{"compound": "C8H20AuF6N4P", "space_group": "C2/m", "system": "at 1 GPa", "method": "rVV10", "volume [Å³/atom]": 8.6, "observed": "C8H20AuF6N4P (C2/m) at ambient pressure: volume 9.40 Å³/atom (90 K, diffraction)"}
{"compound": "orthorhombic AlNbO₆Sn₂", "space_group": "Amm2", "method": "WC", "calculated smallest direct gap [eV]": 1.580}
{"compound": "cubic BeHg₃S₄", "space_group": "P-43m", "method": "DFT (r2SCAN)", "density [g/cm³]": 6.788, "mean distance to the nearest neighbour [Å]": 2.302, "lattice constant a [Å]": 5.654, "mean distance from the Hg site to its 4 nearest neighbours [Å]": 2.566}
{"compound": "Sm2MnIr2", "space_group": "C2/m", "method": "PET-OMat-S (machine-learned potential)", "shear modulus (Hill average) [GPa]": 28.31, "Young's modulus (Hill average) [GPa]": 77.84, "highest zone-centre vibration of the computed cell [cm⁻¹]": 243.3, "Poisson's ratio (Hill average)": 0.375, "longitudinal speed of sound in a polycrystal [km/s]": 3.483, "transverse speed of sound in a polycrystal [km/s]": 1.558}
{"compound": "tetragonal BaIrO₄Sr", "space_group": "I4mm", "method": "DFT-PBEsol", "spin polarisation near the Fermi level [%]": -8.10, "largest spin moment on one atom [μB]": 0.181}
{"compound": "monoclinic Ca₂KPb₂Rb₃", "space_group": "Pm", "method": "DFT (r2SCAN)", "density [g/cm³]": 3.148, "mean distance to the nearest neighbour [Å]": 3.545, "lattice constant a [Å]": 7.503, "lattice constant b [Å]": 7.473, "lattice constant c [Å]": 7.600, "β of the conventional cell [°]": 102.0}
{"compound": "vacancy-ordered double perovskite Rb2SnCl6", "space_group": "Fm-3m", "method": "MACE-MPA-0 (machine-learned potential)", "volume [Å³/atom]": 31.5, "observed": "volume 28.94 Å³/atom (diffraction)"}
{"compound": "BaIr", "space_group": "Pnma", "method": "SCAN", "remark": "doubtful: it includes the strain energy of another functional's geometry", "energy of formation [eV/atom]": -0.31}